Calculated properties

| Compound | Space group | System | Theory | Remark | Result | experiment |
|---|---|---|---|---|---|---|
| Li2Mn3NbO8 | C2/m | - | hybrid DFT (HSE06) | doubtful | calculated largest gap near EF 1.881 eV | - |
| Ge5SiN8 | I-4 | - | hybrid DFT (HSE06) | - | calculated largest gap near EF 3.838 eV; calculated electronic gap between occupied and empty levels 3.838 eV | - |
| β-BeO | - | - | hybrid DFT (HSE06) | - | calculated largest gap near EF 9.127 eV; calculated electronic gap between occupied and empty levels 9.127 eV | BeO (P63mc): band gap 10.5 eV (300 K, average over anisotropy) |
| ScInGaN3 | P3m1 | - | DFT (r2SCAN) | - | calculated largest gap near EF 1.229 eV; calculated electronic gap between occupied and empty levels 1.229 eV | - |
| wurtzite MgTe | - | Sb_Te, 1 in 18 | DFT (LDA) | - | calculated largest gap near EF 1.952 eV; calculated electronic gap between occupied and empty levels 0.000 eV | undoped MgTe (β, wurtzite, P63mc): band gap 3.49 eV (direct) |
| GeSi3 | Cm | B_Si (site 2 of 9), 2.78% B | DFT (PBEsol) | - | calculated largest gap near EF 0.379 eV; calculated electronic gap between occupied and empty levels 0.000 eV | - |
| In3GaO6 | R3 | Al substituting for Ga, 1 in 4 | HSE06@PBE | - | calculated largest gap near EF 2.706 eV; calculated electronic gap between occupied and empty levels 2.706 eV | - |
| Al2PAs | Pm | neutral Al vacancy (site 2 of 6), 24-atom cell | hybrid DFT (HSE06) | doubtful: the cell, or its vacuum, may be too small for this result | calculated largest gap near EF 0.968 eV; calculated electronic gap between occupied and empty levels 0.717 eV; net spin magnetic moment per cell 1 μ_B; largest on-site spin moment 0.242 μ_B | - |
| In6P3SbAs2 | P31m | O_P, 1 in 9 | DFT (r2SCAN) | - | calculated largest gap near EF 0.274 eV; calculated electronic gap between occupied and empty levels 0.000 eV | - |
| Cd2AsP3 | C2 | Ga substituting for Cd, 1 in 8 | DFT (LDA) | - | calculated largest gap near EF 0.285 eV; calculated electronic gap between occupied and empty levels 0.000 eV | - |
| monoclinic Li2CO3 | - | neutral V_O (3-fold site), 36-atom cell | PBE+D3(BJ) | - | calculated largest gap near EF 3.396 eV; calculated electronic gap between occupied and empty levels 3.396 eV | undoped Li2CO3 (C2/c): optical gap 7.5 eV (roughly, between 7.1 and 7.6 eV by the onset's assumed shape, at 295 K, by reflection electron energy loss spectroscopy) |
| HgZnSTe | R3m | neutral V_Hg, 28-atom cell | DFT (PBE) | - | calculated largest gap near EF 0.376 eV; calculated electronic gap between occupied and empty levels 0.000 eV | - |
| Ga3P2As | Cm | - | hybrid DFT (HSE06) | - | calculated largest gap near EF 1.997 eV; calculated electronic gap between occupied and empty levels 1.997 eV | - |
| Ca3AsSb | Pmm2 | La_Ca (6-fold site), under -1% of biaxial strain in the (001) plane (on the ordered crystal's own axes), 8.33% La | DFT (PBE) | doubtful: the moment doesn't fit the electron count, so bands are partly filled on this k-mesh | calculated largest gap near EF 0.478 eV; calculated electronic gap between occupied and empty levels 0.000 eV | - |
| GaN | I-4m2 | O substituting for N, under -2.4% of biaxial strain in the (001) plane, 1 in 16 | DFT (r2SCAN) | - | calculated largest gap near EF 1.967 eV; calculated electronic gap between occupied and empty levels 0.000 eV | undoped GaN (P63mc): band gap 3.4 eV (bulk) |
| Ge2Si3 | R3m | - | DFT (PBE) | - | calculated largest gap near EF 0.581 eV; calculated electronic gap between occupied and empty levels 0.581 eV | - |